Calculated properties

PBEsol+SOC gives monoclinic Br5 Cr1 Li2 O1 (Cm) a highest spin magnetic moment among all atomic sites of 1.024 μ_B and a maximum magnitude of the site-projected orbital moment of 0.017 μ_B. AM05 predicts that orthorhombic Ru4 Ta1 W1 (Cmmm) (remark: doubtful: it includes the strain energy of another functional's geometry) has a formation enthalpy of 0.2 eV per atom. GW (G0W0@PBEsol) predicts that orthorhombic S2 Se1 Y2 (Immm) (shear strain of +6.75% between the [010] and [100] directions) has a theoretical lowest direct band-gap energy E_dir of 3.184 eV. PBEsol gives tetragonal Cr1 Fe2 Ni1 (P4/mmm) (under an applied pressure of 2.5 GPa) (remark: doubtful; without LO-TO splitting) an ω_max(Γ) of 285 1/cm. r2SCAN predicts that tetragonal F4 Lu1 S4 Sc3 (I4mm) (under biaxial strain of +2.25% in the (110) plane) has a softest optical mode frequency at q = 0 (negative if unstable) of 63.74 1/cm. When BiSI (orthorhombic paraelectric, Pnma) is measured, the highest zone-centre phonon is 285 cm⁻¹ (film, Raman). rVV10 gives BiSI (P21/m) (remark: without LO-TO splitting) an ω_max(Γ) of 237 1/cm. PBEsol gives orthorhombic trilead tetraoxide (Pbam) (uniaxial strain ∥ [010]: +3%) a strain energy per atom of 3.450 meV per atom and a uniaxial stress σ (positive in tension) of 2.137 GPa. HSE06+D3(BJ) gives rhombohedral Sb2 Te1 Zn1 (R3m) a formation enthalpy of -0.1 eV per atom. Experimentally, unstrained NiSi2 (Fm-3m) has a volume of 13.17 Å³/atom (diffraction). MACE-MPA-0 (machine-learned potential) predicts that CaF2-type nickel disilicide (under biaxial strain of +2.4% in the (111) plane) has a mean atomic volume of 14 Å³/atom. HSE06 predicts that Y10BC (C2/m) has a mean atomic volume of 29 Å³/atom. PBEsol predicts that trigonal Ge1 Si9 Sn2 (P3m1) (remark: without LO-TO splitting) has an ω_max(Γ) of 468 1/cm. r2SCAN gives hexagonal C1 Ge1 V2 (P63/mmc) (remark: without LO-TO splitting) an ω_max(Γ) of 667 1/cm. HSE06 predicts that monoclinic Ca1 O5 Sn1 Ti1 (C2/c) has a formation enthalpy of -2.5 eV per atom. GFN1-xTB (tight binding) predicts that tetragonal As1 B2 N1 (P-4m2) has a softest optical mode frequency at q = 0 (negative if unstable) of 310.6 1/cm. PET-OMAD-S (machine-learned potential) predicts that tetragonal As1 B2 P1 (I-42d) (under biaxial strain of +1.6% in the (100) plane) has a mean atomic volume of 13 Å³/atom. r2SCAN gives tetragonal Cs1 H2 K4 Rb1 Te2 (I4/mmm) a ρ_calc of 3.133 g/cm3, an average nearest-neighbor distance of 2.970 angstrom, a cell length a of 7.729 angstrom, a lattice parameter c of 11.21 angstrom, a Rb–neighbour distance averaged over the 2 closest atoms of 2.716 angstrom and a Cs–neighbour distance averaged over the 2 closest atoms of 2.891 angstrom. SevenNet-0 (machine-learned potential) gives cubic Al1 Cl6 K2 Li1 (Fm-3m) a mean atomic volume of 24 Å³/atom. Stillinger-Weber (force field) predicts that CdZn4S3Te2 (R3m) (remark: without LO-TO splitting) has an ω_max(Γ) of 438 1/cm. PBEsol+D3(BJ) gives cubic Br3 Cl1 Rb4 (Pm-3m) (uniaxial strain ∥ [110]: -2.4%) a mean atomic volume of 37 Å³/atom. MACE-MPA-0 (machine-learned potential) predicts that Sr2Mo4SiGe3C2 (I4mm) has a formation enthalpy of -0.3 eV per atom. vdW-DF3-opt2 predicts that trigonal Au1 Sc1 Se2 (P-3m1) has a theoretical energy band gap of 0.2 eV. r²SCAN+D3(BJ) predicts that InSbSe3 (Cmc21) (+1.5% uniaxial strain along [100]) has a strain energy per atom of 1.313 meV per atom and a uniaxial stress σ (positive in tension) of 1.042 GPa. PBEsol predicts that monoclinic C3 In1 N1 Sn3 (Pm) (remark: without LO-TO splitting) has an ω_max(Γ) of 650 1/cm. r2SCAN predicts that CaAg2SnTe4 (I-42m) has a formation enthalpy of -0.5 eV per atom.